Formula & Space group & Case & Method & Remark & V/N [Å3/atom] & expt. \\
\hline
La$_{2}$InO$_{2}$ & I4/mmm, #139 & - & DFT (PBEsol) & - & 23.2 & - \\
UNiGa$_{5}$ & P4/mmm, #123 & - & DFT (PBEsol) & not the ground state & 16.7 & volume 17.32 Å³/atom (diffraction) \\
SbN$_{9}$ & R-3, #148 & pressure: 2 GPa & DFT-LDA & - & 12.2 & - \\
Co$_{4}$PdCu & P-6, #174 & uniaxial [11-20] strain of +0.8% & EAM (force field) & - & 11.9 & - \\
TlSe-type InGaSe2 & I4/mcm & at 1 GPa & DFT-LDA & - & 23.0 & - \\
CaYAg$_{2}$Ga$_{4}$ & Amm2, #38 & - & r2SCAN meta-GGA & - & 19.6 & - \\
La$_{4}$In$_{5}$O$_{13}$ & Pbam, #55 & - & r2SCAN meta-GGA & - & 14.2 & - \\
cubic Laves phase ZrCo$_{2}$ & - & - & EAM (force field) & - & 13.9 & volume 13.89 Å³/atom (diffraction) \\
Zr$_{2}$MnIr$_{2}$CuAl$_{2}$ & Fmm2, #42 & - & r2SCAN meta-GGA & - & 15.2 & - \\
CaPdAgSn2 & F222 & F222 order & DFT (PBEsol) & - & 23.1 & - \\
Rb$_{2}$Al$_{2}$PbSn & P4mm, #99 & - & MACE-MPA-0 (machine-learned potential) & - & 33.7 & - \\
GeLi₂S₄Zn & Pmn2₁, No. 31 & - & DFT (PBEsol) & - & 19.5 & GeLi2S4Zn (Pc): volume 19.84 Å³/atom (296 K, diffraction) \\